At the DFT (LDA) level, MnSO4 (space group Cmcm, #63) (ε_biax = +1.5% in the (100) plane) shows a harmonic mean of the directional hole effective masses of 1.230 mₑ and a highest spin moment of any atom of 4.834 μ_B. Experiment gives unstrained MnSO4 (orthorhombic, Cmcm) an ordered moment of 4.8 μB (for Mn, 4.2 K). According to DFT-PBEsol, BaMgVO4 (space group I4mm, #107) has a net magnetization of 0.11 μB/atom. At the MACE-MPA-0 (machine-learned potential) level, ScYN2 (space group P3m1) (remark: doubtful) shows an elastic modulus C44 of 104.9 GPa, a Voigt-Reuss-Hill Poisson ratio ν_VRH of 0.323, an isotropic aggregate VP of 6.887 km/s, a vt (polycrystal) of 3.525 km/s and a Debye temperature from elastic wave velocities of 472.2 K. According to PW91, a freestanding sheet of CaH2O2 has a lowest zone-center optical phonon frequency (negative if imaginary) of 236.6 cm-1. At the DFT-PBE level, Hf2Ta3C5 (space group R-3m, #166) (at a pressure of 1.5 GPa) shows a change in cell volume of -0.513 %. According to DFT (LDA), Pt3Pd4NiSi8 (space group Pm, #6) (+1.5% [100] uniaxial strain) has an average DOS within approximately ±0.4 eV of the Fermi level of 0.259 states/eV per atom, a strain-induced change in total energy of 1.860 meV/atom and a uniaxial normal stress (compression negative) of 2.892 GPa. According to rev-vdW-DF2, ZrSi4C3Ge2 (space group R3m, #160) has an average DOS within approximately ±0.2 eV of the Fermi level of 0.283 states/eV per atom. According to GW (G0W0@PBE), marcasite-type FeSe2 (space group Pnnm, #58) has a calculated band gap of 0.66 eV. When it is measured, the band gap is 1.0 eV (orthorhombic). According to GFN1-xTB (tight binding), anatase TiO2 (-1% [110] uniaxial strain) (remark: without LO-TO splitting) has a top zone-centre optical mode of 552 cm-1. Experimentally, unstrained TiO2 (anatase, I41/amd) has a highest zone-centre phonon of 639 cm⁻¹ (powder, Raman). According to DFT-HSE06, a freestanding sheet of HfSeTe (+3% equibiaxial in-plane strain) has a calculated band gap of 0.67 eV. According to DFT-PBEsol, CO2 (space group Ima2, #46) (ε_biax = +2% in the (010) plane) has an a-axis lattice constant of 8.772 angstrom, a b-axis lattice constant of 6.235 angstrom, a lattice constant c of 4.117 angstrom, a crystallographic density Dx of 2.596 g/cm³, an avg. NN distance rNN of 1.395 angstrom and a shortest center-to-vertex distance in the C coordination polyhedron of 1.383 angstrom. Experimentally, unstrained CO2 (dry ice, Pa-3) has a density of 1560 kg/m³. At the DFT-PBE level, HfWO4 (space group P-4m2, #115) (keeping the HfZrO4 lattice) shows a calculated band gap of 0.00 eV. According to rev-vdW-DF2, AlNbAs2Cl2 (space group P2/m) has an average DOS within approximately ±0.2 eV of the Fermi level of 0.500 states/eV per atom. According to HSE06@PBE, Pb3ZrSn2O9 (space group Pmm2, #25) ((001) in-plane biaxial strain of +1%, no out-of-plane cell relaxation) has a calculated band gap of 2.93 eV. According to DFT-PBEsol, Cu2ScGaO4 (space group P-3m1, #164) has a calculated band gap of 1.05 eV. According to DFT-PBE, Ta3NbSe10 (space group Pm) (remark: doubtful: it includes the strain energy of another functional's geometry) has an E_f of -0.45 eV atom⁻¹. According to DFT-PBEsol, InGaAs2 (space group P3m1, #156) (ε_biax = +0.75% in the (11-20) plane) has a mean atomic volume of 25.8 Å³ per atom. According to PBE+U, Li5Sn2Mn5O12 (space group C2, #5) has an E_f of -2.11 eV atom⁻¹. According to DFT-PBEsol, a sheet of Hf2ZrS6 has an E_vac − E_CBM of 5.28 eV. According to DFT-PBEsol, Pb2CoZnSe4 (space group P4/mmm, #123) has a mean atomic volume of 27.5 Å³ per atom. According to DFT-PBEsol, Al3P2As (space group P3m1, #156) has a calculated Eg^dir of 2.348 eV. At the PET-OMat-S+D3(BJ) (machine-learned potential) level, 1T-HfSe2 (space group P-3m1, #164) (under +4.5% shear between [11-20] and [0001]) (remark: without LO-TO splitting) shows a top zone-centre optical mode of 220 cm-1. According to DFT-PBEsol, HfZrTi2Ge2Si6 (space group C2, #5) has an E_f of -0.59 eV atom⁻¹. According to DFT (LDA), Co6PtNi (space group P-6m2, #187) (remark: doubtful: it includes the strain energy of another functional's geometry) has an E_f of -0.02 eV atom⁻¹. At the DFT-PBEsol level, In3GaSbBi3 (space group Pmm2, #25) (remark: doubtful) shows an average DOS within approximately ±0.2 eV of the Fermi level of 0.303 states/eV per atom. At the DFT-r2SCAN level, ScPb2TaO6 (space group Amm2, #38) (ε_biax = +2% in the (001) plane) shows a mean atomic volume of 14.2 Å³ per atom. According to DFT-PBE, AuNaTe4 (space group P2/c, #13) has a harmonic mean of the directional hole effective masses of 0.579 mₑ. At the DFT (LDA) level, LiSbSe2 (space group Cmme) (remark: doubtful: it includes the strain energy of another functional's geometry) shows a relative energy vs. I41/amd ordering of 13.98 meV/atom. At the DFT-PBE level, Pb2ZrTiO6 (space group Amm2, #38) ((001) in-plane biaxial strain of +2.25%, no out-of-plane cell relaxation) shows a calculated band gap of 2.24 eV. According to DFT-PBEsol, HfGeO4 (space group Cmmm, #65) (ε_biax = -1.6% in the (010) plane) has a lowest zone-center optical phonon frequency (negative if imaginary) of 99.91 cm-1, a mean high-frequency relative permittivity of 4.588 and a n_avg (long-wavelength limit, mean over directions) of 2.142. According to DFT-PBEsol, ScGa2Al3N6 (space group P3m1, #156) has a mean atomic volume of 11.4 Å³ per atom. According to DFT-HSE06, Li2GeS3 (space group Cc, #9) has a calculated band gap of 3.47 eV.